Computed values

r2SCAN+rVV10 shifted to the HSE06 gap run on Ce2OBr3 in C2/m finished: refractive index at long wavelengths = 2.31, electronic permittivity = 5.35, refractive index at 589 nm = 2.00, birefringence at long wavelengths = 0.064, birefringence at 589 nm = 0.482, onset of direct absorption at 1 per μm = 1.53 eV
r2SCAN shifted to the HSE06 gap run on Li4CePu3S8 in R-3m finished: refractive index at long wavelengths = 2.35, electronic permittivity = 5.51, refractive index at 589 nm = 2.54, birefringence at long wavelengths = 0.275, birefringence at 589 nm = 0.443, onset of direct absorption at 1 per μm = 2.32 eV
r2SCAN+rVV10 shifted to the HSE06 gap run on triclinic CoH4C6O3 in P-1 finished: refractive index at long wavelengths = 1.84, electronic permittivity = 3.37, refractive index at 589 nm = 1.89, birefringence at long wavelengths = 0.066, birefringence at 589 nm = 0.091, Abbe number = 21
r2SCAN+rVV10 shifted to the HSE06 gap run on KCaGeBr5 in C2/c finished: refractive index at long wavelengths = 1.89, electronic permittivity = 3.57, refractive index at 589 nm = 1.96, birefringence at long wavelengths = 0.088, birefringence at 589 nm = 0.106, Abbe number = 18
r2SCAN shifted to the HSE06 gap run on orthorhombic FeN3Sr3 in Cmcm finished: refractive index at long wavelengths = 2.61, electronic permittivity = 6.83, refractive index at 589 nm = 2.36, birefringence at long wavelengths = 0.629, birefringence at 589 nm = 0.212, onset of direct absorption at 1 per μm = 1.39 eV
r2SCAN shifted to the HSE06 gap run on trigonal O2Pr2Se in P-3m1 finished: refractive index at long wavelengths = 2.26, electronic permittivity = 5.09, refractive index at 589 nm = 2.34, birefringence at long wavelengths = 0.033, birefringence at 589 nm = 0.034, Abbe number = 22
r2SCAN+rVV10 shifted to the HSE06 gap run on cis-Cl2H6N2Pt finished: refractive index at long wavelengths = 1.86, electronic permittivity = 3.46, refractive index at 589 nm = 1.90, birefringence at long wavelengths = 0.056, birefringence at 589 nm = 0.055, Abbe number = 31; vs observed: refractive index = 1.79 (single crystal, middle principal value, isomer with NH3 trans to Cl)
r2SCAN shifted to the HSE06 gap run on tetragonal Np2O7Rb2Sr in I4/mmm finished: refractive index at long wavelengths = 1.93, electronic permittivity = 3.74, refractive index at 589 nm = 1.99, birefringence at long wavelengths = 0.019, birefringence at 589 nm = 0.013, onset of direct absorption at 1 per μm = 3.10 eV
r2SCAN shifted to the HSE06 gap run on cubic HPd2Rb in Fd-3m finished: refractive index at long wavelengths = 3.06, electronic permittivity = 9.38, refractive index at 589 nm = 4.53, onset of direct absorption at 1 per μm = 1.61 eV, calculated onset above band gap = 0.40 eV, onset of direct absorption at 10 per μm = 2.17 eV
r2SCAN shifted to the HSE06 gap run on monoclinic La2N6PaPu in P21/c finished: refractive index at long wavelengths = 3.11, electronic permittivity = 9.69, refractive index at 589 nm = 3.71, birefringence at long wavelengths = 0.057, birefringence at 589 nm = 0.044, onset of direct absorption at 1 per μm = 2.16 eV
r2SCAN shifted to the HSE06 gap run on monoclinic BrCCeN2 in P21/m finished: refractive index at long wavelengths = 1.99, electronic permittivity = 3.96, refractive index at 589 nm = 2.02, birefringence at long wavelengths = 0.343, birefringence at 589 nm = 0.364, Abbe number = 44
r2SCAN+rVV10 shifted to the HSE06 gap run on trigonal Br6InNpPb in P-31c finished: refractive index at long wavelengths = 1.95, electronic permittivity = 3.80, refractive index at 589 nm = 2.01, birefringence at long wavelengths = 0.014, birefringence at 589 nm = 0.011, Abbe number = 23
r2SCAN shifted to the HSE06 gap run on K3ReO4 in I-42m finished: refractive index at long wavelengths = 1.84, electronic permittivity = 3.38, refractive index at 589 nm = 1.89, birefringence at long wavelengths = 0.125, birefringence at 589 nm = 0.133, Abbe number = 21
r2SCAN+U shifted to the HSE06 gap run on monoclinic CaO5V3 in P21/m finished: refractive index at long wavelengths = 2.64, electronic permittivity = 6.99, birefringence at long wavelengths = 0.957, birefringence at 589 nm = 1.704, onset of direct absorption at 1 per μm = 1.37 eV, calculated onset above band gap = 0.00 eV
r2SCAN shifted to the HSE06 gap run on trigonal O6SbTiY in P-31c finished: refractive index at long wavelengths = 2.00, electronic permittivity = 3.99, refractive index at 589 nm = 2.04, birefringence at long wavelengths = 0.095, birefringence at 589 nm = 0.104, Abbe number = 31
r2SCAN+rVV10 shifted to the HSE06 gap run on orthorhombic Br4PdRbTl in Pmmm finished: refractive index at long wavelengths = 1.96, electronic permittivity = 3.85, refractive index at 589 nm = 2.05, birefringence at long wavelengths = 0.243, birefringence at 589 nm = 0.312, onset of direct absorption at 1 per μm = 3.24 eV
r2SCAN shifted to the HSE06 gap run on monoclinic HoK2S4Sc in P2/m finished: refractive index at long wavelengths = 2.20, electronic permittivity = 4.85, refractive index at 589 nm = 2.32, birefringence at long wavelengths = 0.124, birefringence at 589 nm = 0.163, Abbe number = 13
r2SCAN+rVV10 shifted to the HSE06 gap run on rhombohedral AcFrS2 in R-3m finished: refractive index at long wavelengths = 2.09, electronic permittivity = 4.37, refractive index at 589 nm = 2.17, birefringence at long wavelengths = 0.052, birefringence at 589 nm = 0.061, Abbe number = 17
r2SCAN+rVV10 shifted to the HSE06 gap run on orthorhombic Br2GeSr3 in Immm finished: refractive index at long wavelengths = 3.04, electronic permittivity = 9.25, refractive index at 589 nm = 2.80, birefringence at long wavelengths = 0.528, birefringence at 589 nm = 0.973, onset of direct absorption at 1 per μm = 0.50 eV
r2SCAN+rVV10 shifted to the HSE06 gap run on C8H7BrO2 in P21 finished: refractive index at long wavelengths = 1.82, electronic permittivity = 3.33, refractive index at 589 nm = 1.89, birefringence at long wavelengths = 0.411, birefringence at 589 nm = 0.486, Abbe number = 17
r2SCAN+U shifted to the HSE06 gap run on monoclinic Co2F5 in Cc finished: refractive index at long wavelengths = 1.72, electronic permittivity = 2.95, refractive index at 589 nm = 2.13, birefringence at long wavelengths = 0.194, birefringence at 589 nm = 0.666, onset of direct absorption at 1 per μm = 2.08 eV
r2SCAN shifted to the HSE06 gap run on monoclinic Ca2Nb2O7 in P21 finished: refractive index at long wavelengths = 2.09, electronic permittivity = 4.36, refractive index at 589 nm = 2.14, birefringence at long wavelengths = 0.061, birefringence at 589 nm = 0.066, Abbe number = 28; vs observed: refractive index = 2.17 (single crystal, greatest principal value)
r2SCAN shifted to the HSE06 gap run on orthorhombic Ge3H2K3O10Tb in Pnma finished: refractive index at long wavelengths = 1.63, electronic permittivity = 2.67, refractive index at 589 nm = 1.65, birefringence at long wavelengths = 0.036, birefringence at 589 nm = 0.038, Abbe number = 52
r2SCAN shifted to the HSE06 gap run on rhombohedral AgScSe2 in R3m finished: refractive index at long wavelengths = 2.78, electronic permittivity = 7.75, refractive index at 589 nm = 3.18, birefringence at long wavelengths = 0.065, birefringence at 589 nm = 0.036, onset of direct absorption at 1 per μm = 2.57 eV
r2SCAN+rVV10 shifted to the HSE06 gap run on monoclinic Ce2Na3PuTe6 in C2/m finished: refractive index at long wavelengths = 2.41, electronic permittivity = 5.80, refractive index at 589 nm = 2.64, birefringence at long wavelengths = 0.171, birefringence at 589 nm = 0.354, onset of direct absorption at 1 per μm = 2.19 eV
r2SCAN+rVV10 shifted to the HSE06 gap run on elpasolite Br6Cs2GdLi finished: refractive index at long wavelengths = 1.76, electronic permittivity = 3.09, refractive index at 589 nm = 1.79, Abbe number = 40, onset of direct absorption at 1 per μm = 5.16 eV, calculated onset above band gap = 0.07 eV
r2SCAN+rVV10 shifted to the HSE06 gap run on orthorhombic S3SeZr2 in Pmn21 finished: refractive index at long wavelengths = 2.94, electronic permittivity = 8.66, refractive index at 589 nm = 3.74, birefringence at long wavelengths = 0.499, birefringence at 589 nm = 1.097, onset of direct absorption at 1 per μm = 2.09 eV
r2SCAN+rVV10 shifted to the HSE06 gap run on monoclinic C12H6N18ORb2 in C2/c finished: refractive index at long wavelengths = 1.78, electronic permittivity = 3.16, refractive index at 589 nm = 1.83, birefringence at long wavelengths = 0.453, birefringence at 589 nm = 0.497, Abbe number = 20
r2SCAN+rVV10 shifted to the HSE06 gap run on tetragonal SSn in I4/m finished: refractive index at long wavelengths = 2.92, electronic permittivity = 8.55, refractive index at 589 nm = 3.57, birefringence at long wavelengths = 0.260, birefringence at 589 nm = 0.662, onset of direct absorption at 1 per μm = 1.93 eV; vs observed: SSn (Pnma): electronic permittivity = 14 (single crystal, along c, 300 K, oscillator fit to polarised far-infrared reflectivity); SSn (orthorhombic): refractive index = 3.6 (single crystal, infrared, extrapolated to zero wavelength, excluding lattice and free-carrier parts, infrared reflection)
r2SCAN+U shifted to the HSE06 gap run on triclinic MnNa2O7P2 in P-1 finished: refractive index at long wavelengths = 1.60, electronic permittivity = 2.55, refractive index at 589 nm = 1.61, birefringence at long wavelengths = 0.018, birefringence at 589 nm = 0.019, Abbe number = 69
r2SCAN shifted to the HSE06 gap run on monoclinic AuF4Li in C2/c finished: refractive index at long wavelengths = 1.65, electronic permittivity = 2.71, refractive index at 589 nm = 1.67, birefringence at long wavelengths = 0.159, birefringence at 589 nm = 0.172, Abbe number = 42
r2SCAN shifted to the HSE06 gap + spin-orbit coupling run on rhombohedral Cs3NbPoS3 in R3m finished: refractive index at long wavelengths = 2.13, electronic permittivity = 4.55, refractive index at 589 nm = 2.35, birefringence at long wavelengths = 0.101, birefringence at 589 nm = 0.233, onset of direct absorption at 1 per μm = 2.52 eV